DFT results

When a neutral Rh vacancy in RhCu2Zn5 (space group C2/m) (32-atom cell) is calculated with DFT (PBEsol), the density of electronic states g(E) within roughly 0.4 eV on either side of the Fermi level is 0.288 states/eV per atom.

We ran PET-MAD-S 1.6 (machine-learned potential) on a (110)-oriented SnCdSb2 surface (space group I-42d, #122) (4.6 Å film) and found that its surface energy is 0.4 J m-2.

We ran MACE-MPA-0 (machine-learned potential) on MoHfN (space group P4/nmm, #129) and found that its minimum optical phonon frequency ω_min at the Γ point (imaginary modes negative) is 116.4 cm-1.

When a (001)-oriented GaFrS2 surface (space group C2/c, #15) (10.9 Å film) is calculated with HSE06 hybrid DFT, the average nearest-neighbor distance ⟨dNN⟩ is 2.577 Å, the geometric slab thickness excluding atomic radii is 10.03 Å and the min. internuclear distance is 2.096 Å.

When ZnPtIrZr (space group I-4m2, #119) is calculated with BLYP (remark: doubtful: it includes the strain energy of another functional's geometry), the formation enthalpy is -0.8 eV/atom.

When α-SnO (space group P4/nmm) is calculated with rev-vdW-DF2, the volume is 18 Å³ per atom. Experimentally, it has a volume of 17.46 Å³/atom (diffraction).

We ran DFT (PBEsol) on neutral Rh(i) in Rh2YAs2 (space group P4/nmm, #129) (30-atom cell, from the pure elements) and found that its E_form is 1.9 eV.

When neutral Ir(Sc) (next to 6 Ag, 2 Ir and 6 Sc) in Ag5IrSc6 (space group Immm, #71) (24-atom cell, from the pure elements) is calculated with DFT (PBEsol), the E_form is -0.4 eV.

When GaRh2CaGe (space group P4/nmm, #129) is calculated with r2SCAN meta-GGA, the density of electronic states g(E) within roughly 0.2 eV on either side of the Fermi level is 0.376 states/eV per atom.

When Al4PAs2Sb (space group I-42m) is calculated with SG4, the me* is 0.23 mₑ.

We ran HSE06 hybrid DFT on Sb substituting for Co in C15 TiCo2 (space group Fd-3m) (1 in 16) and found that its density of electronic states g(E) within roughly 0.4 eV on either side of the Fermi level is 0.841 states/eV per atom.

When a (101)-oriented AlAu2Pd2 surface (space group I4/mmm, #139) (8.6 Å film) is calculated with mBEEF, the density of electronic states g(E) within roughly 0.2 eV on either side of the Fermi level is 0.333 states/eV per atom.

When 4H-ZnS is calculated with LMBJ, the theoretical width of the largest electronic gap close to EF is 3.854 eV and the theoretical E_LUMO − E_HOMO is 3.854 eV. As measured, ZnS (P63mc) has a band gap of 3.85 eV (4H).

We ran DFT (PBEsol) on a (100)-oriented HgK2GeSe4 surface (space group I-42m, #121) (4.0 Å film) and found that its conduction band minimum below the vacuum level is 3.4 eV.

We ran r2SCAN meta-GGA on neutral Zn(Hf) in ZnPd5Hf (space group P4/mmm, #123) (28-atom cell) and found that its average outward displacement of the defect's nearest neighbors is -0.033 Å and its largest displacement of a host atom is 0.076 Å.

When Pt(Hf) in 1T-HfTe2 (space group P-3m1, #164) (1 in 9) is calculated with SOGGA, the density of electronic states g(E) within roughly 0.4 eV on either side of the Fermi level is 0.308 states/eV per atom.

We ran r2SCAN meta-GGA on a neutral P-on-As antisite (site 3 of 3) in TaNb5As3P3 (space group Imm2) (48-atom cell, from the pure elements) and found that its E_form is -0.6 eV.

When K2NaTlI4 (space group P2/m) is calculated with DD-RSH-CAM, the theoretical width of the largest electronic gap close to EF is 5.207 eV and the theoretical E_LUMO − E_HOMO is 5.207 eV.

When Cd(Zn) in Zn4RuSc2 (space group P4/nmm, #129) (1 in 16) is calculated with DFT-LDA, the density of electronic states g(E) within roughly 0.4 eV on either side of the Fermi level is 0.315 states/eV per atom.

We ran HSE06 hybrid DFT on a (100)-oriented Cu2AuMg surface (space group I4/mmm, #139) (7.7 Å film) (remark: doubtful: it includes the strain energy of another functional's geometry) and found that its surface energy is 1.2 J m-2.

We ran optB86b-vdW on the (11-20) surface of VCo2Si3 (space group R3m) (7.5 Å film) and found that its density of electronic states g(E) within roughly 0.2 eV on either side of the Fermi level is 0.679 states/eV per atom.

We ran HSE06 hybrid DFT on a (010)-oriented Hg3Cd2S3Se2 surface (space group Imm2, #44) (4.2 Å film) and found that its average nearest-neighbor distance ⟨dNN⟩ is 2.492 Å, its geometric slab thickness excluding atomic radii is 3.050 Å and its min. internuclear distance is 2.461 Å.

We ran DFT (PBEsol) on La4CSe3 (space group P2/c, #13) and found that its density of electronic states g(E) within roughly 0.4 eV on either side of the Fermi level is 0.393 states/eV per atom, its arithmetic mean of the Voigt and Reuss shear moduli is 41.46 GPa, its E_Hill is 105.8 GPa, its Poisson's ratio (Hill) is 0.276, its speed of sound (longitudinal, polycrystalline) is 4.544 km s⁻¹ and its transverse elastic wave velocity in the polycrystal is 2.528 km s⁻¹.

We ran DFT-LDA on Ca4H7F (space group P-43m, #215) and found that its median optical transition energy E_med is 5.617 eV.

When neutral O(i) in InTi2Hf (space group P4/mmm, #123) (32-atom cell) is calculated with HSE06 hybrid DFT, the density of electronic states g(E) within roughly 0.4 eV on either side of the Fermi level is 0.734 states/eV per atom.

We ran r2SCAN meta-GGA on V3W3Cr2 (space group Immm) and found that its unit-cell parameter a is 4.236 Å, its lattice parameter b is 4.295 Å, its cell length c is 12.11 Å, its mass per unit volume is 12.18 g cm⁻³, its average nearest-neighbor distance ⟨dNN⟩ is 2.585 Å and its min. internuclear distance is 2.560 Å.

When Ga8Mn8PdCo15 (space group F-43m, #216) is calculated with r2SCAN-L, the density of electronic states g(E) within roughly 0.4 eV on either side of the Fermi level is 0.607 states/eV per atom, the spin polarisation near the Fermi level is 46.47 % and the highest spin magnetic moment among all atomic sites is 2.884 μB.

When MoRh3Zn2 (space group P4/mmm) is calculated with WC, the density of electronic states g(E) within roughly 0.2 eV on either side of the Fermi level is 0.637 states/eV per atom.

We ran r2SCAN meta-GGA on In(Zn) (site 2 of 2) in ZnMgO2 (space group C222, #21) (1 in 12) and found that its unit-cell parameter a is 4.557 Å, its lattice parameter b is 13.82 Å, its cell length c is 4.585 Å, its average nearest-neighbor distance at the 4-coordinate dopant site is 2.096 Å and its relative change in volume per atom is 1.895 %.

When In3GaP3Sb (space group Amm2) is calculated with HSE06 hybrid DFT, the formation enthalpy is -0.3 eV/atom.

We ran AM05 on Mn4ScLuC4 (space group F222, #22) (remark: doubtful: it includes the strain energy of another functional's geometry) and found that its formation enthalpy is -0.4 eV/atom.

We ran DFT-LDA on the (010) surface of Cd2OS (space group Cm) (3.9 Å film) (remark: doubtful: it includes the strain energy of another functional's geometry) and found that its surface energy is 0.5 J m-2.